orthorhombic Ge2SSe (space group Pmm2) by DFT (PBEsol) => calculated band gap 0.00 eV [measured: Ge2SSe (alloy, Pnma): band gap 1.28 eV (optical absorption)]
trigonal TiSiC2 (space group P3m1) by DFT (PBEsol) => calculated band gap 0.77 eV
rhombohedral Si2CGe (space group R3m), -3% uniaxial strain along [0001] by DFT-LDA => calculated band gap 0.00 eV
Re3Te2Se2Br, atomically thin sheet, +1% biaxial strain in its plane by HSE06@PBE => calculated band gap 1.61 eV